Calculated properties

| Crystal | Space group | System | Theory | Remark | Result | lab value |
|---|---|---|---|---|---|---|
| D022 vanadium trialuminide | - | Cr substituting for vanadium, x_Cr = 20% | DFT (PBEsol) | - | D(E) averaged from about 0.4 eV below to about 0.4 eV above E_F 0.344 states/eV per atom; spin polarization near the Fermi level 19.22 %; net spin magnetic moment per cell 0.676 μ_B; highest spin moment of any atom 0.898 μ_B | - |
| Sr3Ni4Cu4 | #121 | - | DFT (r2SCAN) | - | cell parameter a 7.387 Å; c 7.387 Å | - |
| Rh3Ga(100) slab | #59 | 8.7 Å thick film | SOGGA | - | D(E) averaged from about 0.2 eV below to about 0.2 eV above E_F 1.180 states/eV per atom | - |
| Ti2Se3 | R-3c | - | hybrid DFT (HSE06) | doubtful: it includes the strain energy of another functional's geometry | E_f -1.28 eV atom⁻¹ | - |
| Pt9CuZn2 | #123 | Ga substituting for Zn, 1 out of 8 | r2SCAN+SOC | doubtful: it includes the strain energy of another functional's geometry | energy of substitution -0.18 eV | - |
| Sn4Ge2S3Te3 | #6 | As substituting for Te (next to 6 Sn), 1 out of 6 | r2SCAN+SOC | - | energy of substitution 0.40 eV | - |
| YScPd2 | #225 | neutral antisite Y on the Sc sublattice, 32-atom simulation cell, with respect to the elemental phases | DFT (r2SCAN) | - | formation energy E_f -0.01 eV | - |
| Ta3Ru4Al | #123 | - | DFT (r2SCAN) | - | D(E) averaged from about 0.4 eV below to about 0.4 eV above E_F 0.524 states/eV per atom | - |
| WMoSi3C5 | #160 | B substituting for C (next to 1 Mo and 3 Si), 1 out of 20 | hybrid DFT (HSE06) | doubtful: it includes the strain energy of another functional's geometry | energy of substitution 1.10 eV | - |
| BaMg2Ag2Ga2 | #166 | Al substituting for Ga, 1 out of 8 | DFT (PBEsol) | - | energy of substitution 0.37 eV | - |
| Pb5Sn3S4Se4 | #25 | Ga substituting for Sn (site 3 of 3), 1 out of 6 | MACE-MPA-0 (machine-learned potential) | - | energy of substitution 0.26 eV | - |
| YHfCo4 | #216 | neutral antisite Co on the Hf sublattice, periodic cell with 24 atoms | MS-PBEl | - | D(E) averaged from about 0.4 eV below to about 0.4 eV above E_F 0.752 states/eV per atom; spin polarization near the Fermi level -33.59 %; net spin magnetic moment per cell 18.42 μ_B; highest spin moment of any atom 1.830 μ_B | - |
| Sc4CoPd2Zn(10-10) slab | #166 | 5.3 Å thick film | hybrid DFT (HSE06) | doubtful: it includes the strain energy of another functional's geometry | surface energy γ 1.49 J/m^2 | - |
| WMo2Co2 | I4mm | (110) surface, 8.8 Å film | mBEEF | doubtful | work function Φ 4.90 eV | - |
| molybdenum iron boride | #127 | Al substituting for B, 1 out of 12 | hybrid DFT (HSE06) | doubtful: it includes the strain energy of another functional's geometry | energy of substitution 2.55 eV | - |
| BaAg3In(100) slab | #107 | 7.5 Å thick film | DFT (PBEsol) | - | D(E) averaged from about 0.2 eV below to about 0.2 eV above E_F 0.597 states/eV per atom | - |
| D022 VPd3 | #139 | Sn substituting for Pd (site 2 of 2), 1 out of 24 | DFT (r2SCAN) | - | energy of substitution -0.89 eV | - |
| LaSnO | - | (100) surface slab, roughly 10 angstroms thick, using the ordered phase's crystallographic axes | DFT (r2SCAN) | doubtful | D(E) averaged from about 0.2 eV below to about 0.2 eV above E_F 0.226 states/eV per atom | - |
| BaSrPbS4 | #11 | - | PET-OMat-S (machine-learned potential) | - | mean atomic volume 30.5 A^3/atom | - |
| InSbSe3 | - | Hg substituting for In in a sheet, 1 out of 4 | EV93 | - | computed largest eigenvalue gap in the neighborhood of the Fermi level 0.614 eV; computed energy gap between occupied and unoccupied states 0.000 eV | - |
| La2Pd5P2 | #123 | S substituting for P, 1 out of 8 | DFT (r2SCAN) | - | cell parameter a 4.232 Å; c 9.286 Å; mean dopant-site bond length (CN = 5) 2.680 Å; volume change per atom 1.734 % | - |
| HfFe5B2 | #71 | - | DFT-LDA | doubtful: it includes the strain energy of another functional's geometry | E_f -0.37 eV atom⁻¹ | - |
| Ti2AlSn | #123 | Mo substituting for Ti, 1 out of 16 | DFT (PBEsol) | - | D(E) averaged from about 0.4 eV below to about 0.4 eV above E_F 0.751 states/eV per atom | - |
| antimony selenide(010) slab | #11 | 8.0 Å thick film | HISS | - | ionization potential (IP) 5.74 eV | Sb2Se3 (orthorhombic, Pbnm setting, Pnma): ionisation energy 5.13 eV ((100) face, XPS valence band edge and secondary electron cut-off) |
| KYSiSe3S | P21 | - | DFT (PBEsol) | - | E_f -1.29 eV atom⁻¹ | - |
| L12 trinickel silicide | - | - | DFT (r2SCAN) | - | D(E) averaged from about 0.4 eV below to about 0.4 eV above E_F 0.596 states/eV per atom | - |
| Sn2Bi10Se9O12 | #1 | closely spaced impurity pair | DFT (r2SCAN) | doubtful: the cells may differ in a second way, such as a distortion that only some of them made, so their differences needn't come from the stated change | defect–defect interaction energy (negative if attractive) -0.787 eV | - |
| Ni2AgIn2 | - | (11-20) film, about 9 Å thick, with Pd for the outermost Ag | hybrid DFT (HSE06) | - | computed band gap E_g 0.00 eV | - |
| Ba4GeTeI2 | P2/m | - | DFT (r2SCAN) | - | cell parameter a 8.691 Å; cell length b 4.979 Å; c 8.792 Å | - |
| TiV2(110) slab | #139 | 8.6 Å thick film | r2SCAN+D3(BJ)-ATM | - | surface energy γ 2.63 J/m^2 | - |
| In5Sn | R32 | (10-10) surface, 8.2 Å film | DFT (r2SCAN) | - | work function Φ 4.02 eV | - |
| Sc4AgZn5 | #123 | - | hybrid DFT (HSE06) | - | computed band gap E_g 0.00 eV | - |